Within rev-vdW-DF2, BaTiSO2 (P4/mmm) (remark: doubtful: it includes the strain energy of another functional's geometry) is found to have an energy relative to the composition-weighted average of BaTiO3 and BaTiS3 in their Pm-3m forms of 237.6 meV/atom.
Ti3Pb(0001) surface (P6_3/mmc, No. 194) (7.1 Å film) was studied in SevenNet-0 (machine-learned potential), where its surface energy γ equals 1.20 J m⁻².
Within PBE, LaLuO3(11-20) surface (P3m1, No. 156) (5.6 Å film) is found to have an EA of 1.50 eV.
Within LDA, an atomically thin sheet of 1T-TaS2 (2 layers) is found to have a vacuum work function of 5.35 eV. Measurements on TaS2 (P-3m1) find a work function of 5.2 eV.
Within PBE, Ga_{Ir} in rutile IrO2 (1 in 8) is found to have a N(E) within ~0.4 eV of E_F of 0.457 states/eV per atom.
V_{S}⁰ (next to 3 Cd and 1 Mg) in ordered Cd0.5Mg0.5S (P3m1, No. 156) (36-atom cell) was studied in HSE06@PBE, where its calculated largest E_g near the Fermi energy equals 2.858 eV and its calculated E_gap (HOMO-LUMO) equals 2.858 eV.
rock-salt HfN (Fm-3m) was studied in LDA, where its V/N equals 11.1 Å^3/atom. When it is measured, the volume is 11.53 Å³/atom (diffraction).
antiferrodistortive SrTiO3 was studied in r2SCAN, where its theoretical density equals 5.087 g/cm^3, its mean nearest-neighbour (NN) spacing equals 2.103 Å, its unit cell dimension a equals 5.528 Å, its cell parameter along the c axis equals 7.840 Å and its Sr–neighbour distance averaged over the 8 closest atoms equals 2.721 Å. As measured, it has a = 5.51, c = 7.798 Å (tetragonal, below 105 K). As measured, SrTiO3 (Pm-3m) has a density of 5.123 g/cm³ (298 K).